First-principles data

compound & space group & case & theory & remark & result & experiment \\
\hline
ZnMn & Pm$\bar{3}$m, cubic & (110) face, 6.2 Å film & DFT-LDA & - & work function 4.77 eV & - \\
ordered GeS$_{0.5}$Se$_{0.5}$ & P2$_{1}$/m, monoclinic & 2D form, 2 layers & DFT-LDA & - & theoretical band gap 1.05 eV & bulk GeS0.5Se0.5 (alloy, Pnma): band gap = 1.38 eV (polarised absorption and photoreflectance) \\
GeSi$_{3}$C$_{3}$Sn & P3m1, trigonal & (11$\bar{2}$0) face, 8.4 Å film & DFT (PBE) & - & surface energy 0.77 J/m2 & - \\
PtSe & P42/mmc & Sb substituting for Se, 1 in 16 & optB88-vdW & - & density of states within about 0.4 eV of the Fermi level 0.439 states/eV per atom & - \\
ZrV2N3 & P-3m1 & (10-10) surface, 10.5 Å film & DFT (PBEsol) & - & density of states within about 0.2 eV of the Fermi level 0.605 states/eV per atom & - \\
Mo$_{4}$Ta & - & (0001) thin film, about 14 Å thick ({111} on the underlying cubic axes) & DFT-LDA & - & work function 4.27 eV & - \\
ZrCdY$_{2}$O$_{6}$ & P2$_{1}$/c, monoclinic & (001) face, 5.8 Å film & DFT (PBE) & - & theoretical smallest direct gap 2.293 eV & - \\
LiC & Immm, orthorhombic & (100) face, 10.9 Å film & DFT-LDA & doubtful: it includes the strain energy of another functional's geometry & surface energy 0.61 J/m2 & - \\
PtNiSi2 & Pmn21 & (100) surface, 5.2 Å film & DFT (PBEsol) & - & density of states within about 0.2 eV of the Fermi level 0.437 states/eV per atom & - \\
ordered Sn$_{0.375}$Si$_{0.125}$Ge$_{0.5}$ & P$\bar{4}$3m, cubic & - & DFT (PBEsol) & - & longitudinal speed of sound in a polycrystal 4.486 km/s; transverse speed of sound in a polycrystal 2.598 km/s; elastic Debye temperature 287.8 K & - \\
K$_{2}$SeS$_{2}$ & Cc, monoclinic & - & r2SCAN meta-GGA & - & theoretical widest gap near the Fermi level 1.315 eV; theoretical gap between filled and empty levels 1.315 eV & - \\
TiCoSi & Pnma & (100) surface, 12.2 Å film & DFT-LDA & doubtful: it includes the strain energy of another functional's geometry & surface energy 2.99 J/m2 & - \\
W$_{2}$AlAgO$_{8}$ & P2/c, monoclinic & - & r2SCAN meta-GGA & - & density 7.572 g/cm³; mean distance to the nearest neighbour 1.870 Å; lattice constant a 10.00 Å; lattice constant b 5.654 Å; lattice constant c 4.892 Å; β of the conventional cell 90.14 ° & - \\
Cd3ZnS2Se2 & Cmm2 & - & HSE06@PBE & - & theoretical band gap 1.90 eV & - \\
SnCuO$_{2}$ & P4mm, tetragonal & 2D form, 1 layer & rev-vdW-DF2 & doubtful & density of states within about 0.2 eV of the Fermi level 0.251 states/eV per atom & - \\
RuTiGe & P4/nmm, tetragonal & (001) face, 6.1 Å film & DFT (PBEsol) & - & surface energy 1.06 J/m2 & - \\